Calculated properties

1. Al4Se3S (P3m1), +0.5% uniaxial strain along [11-20]: PET-OMAD-S+D3(BJ) (machine-learned potential) strain energy 0.072 meV/atom, uniaxial stress (+ tensile, − compressive) 0.325 GPa
2. Nb3MoS7Se (P3m1): revPBE computed E<sub>gap</sub> 0.00 eV
3. PtWS4 (P2/m): LDA (VWN) electronic DOS in a window of about ±0.2 eV centered on the Fermi energy 0.476 states/eV per atom
4. cubic TaAs (tantalum arsenide) (F-43m): SCAN (remark: doubtful: it includes the strain energy of another functional's geometry) heat of formation 0.53 eV/atom
5. AlH3 (R-3c), -1.5% biaxial strain in the (10-10) plane: r2SCAN computed E<sub>g</sub> (direct) 3.408 eV [experiment: unstrained AlH3 (R-3c): optical gap 3.72 eV (powder, UV-vis diffuse reflectance absorption edge)]
6. Mn₂CoCuSb₂ (R3m): PBE electronic DOS in a window of about ±0.2 eV centered on the Fermi energy 0.280 states/eV per atom, DOS spin polarization near E<sub>F</sub> 98.04 %, largest single-site spin moment (m<sub>max</sub>) 3.656 μB
7. rhombohedral Nb<sub>2</sub>TiZrN<sub>4</sub> (R3m), +2% biaxial strain in the (0001) plane: PBEsol electronic DOS in a window of about ±0.2 eV centered on the Fermi energy 0.404 states/eV per atom, average in-plane stress (σ<sub>xx</sub> + σ<sub>yy</sub>)/2 (tensile > 0) 9.072 GPa
8. monoclinic Bi<sub>2</sub>TlRbO<sub>4</sub> (C2): PBE+D3(BJ) (remark: doubtful: the k-points may have missed a band edge, or a crossing of bands) CBM effective mass 0.61 mₑ